Calculated properties

## Fe2Si5 (P4/mmm)
GGA-PBE results
volume per atom: 13 Å³ per atom

## B2 nickel monoaluminide, ε_biax = -1.5% in the (111) plane
EAM (force field) results
volume per atom: 11 Å³ per atom
experiment: unstrained NiAl (Pm-3m): volume 11.96 Å³/atom (diffraction)

## GeSn (P3m1), ε_biax = -2.4% in the (0001) plane
GFN1-xTB (tight binding) results
volume per atom: 28 Å³ per atom

## hafnium diselenide (HfSe2) (P42/nmc), at 0.5 GPa
revPBE results
volume per atom: 24 Å³ per atom

## In2Sb2S3Te3 (Cm)
PBE+D3(BJ) results
volume per atom: 27 Å³ per atom

## YSc3InN5 (Cmmm)
PET-OMat-S (machine-learned potential) results
volume per atom: 13 Å³ per atom

## Mg2SSe (P-4m2)
GGA-PBEsol results
volume per atom: 24 Å³ per atom

## C2MoSi (P3m1), ε_biax = -1.5% in the (0001) plane
GGA-PBE results
volume per atom: 11 Å³ per atom

## In2PSb (P4/mmm)
GGA-PBE results
volume per atom: 26 Å³ per atom

## BGaP2 (R3m)
PET-MAD-S 1.6 (machine-learned potential) results
volume per atom: 16 Å³ per atom

## B2La3N3Ni2 (I4/mmm), ε_biax = +1.2% in the (001) plane
GGA-PBEsol results
volume per atom: 14 Å³ per atom
experiment: unstrained B2La3N3Ni2 (I4/mmm): volume 14.30 Å³/atom (diffraction)

## CoFe2Ni (P-6m2)
GGA-PBEsol results
volume per atom: 11 Å³ per atom

## rock-salt strontium telluride, ε_biax = +0.8% in the (001) plane
r²SCAN results
volume per atom: 38 Å³ per atom

## Br6Cs3Lu (Fm-3m)
GGA-PBEsol results
volume per atom: 44 Å³ per atom

## cubic AlBiO3
GGA-PBEsol results
volume per atom: 11 Å³ per atom

## MoTe4Zr (P-6m2)
DFT-LDA results
volume per atom: 26 Å³ per atom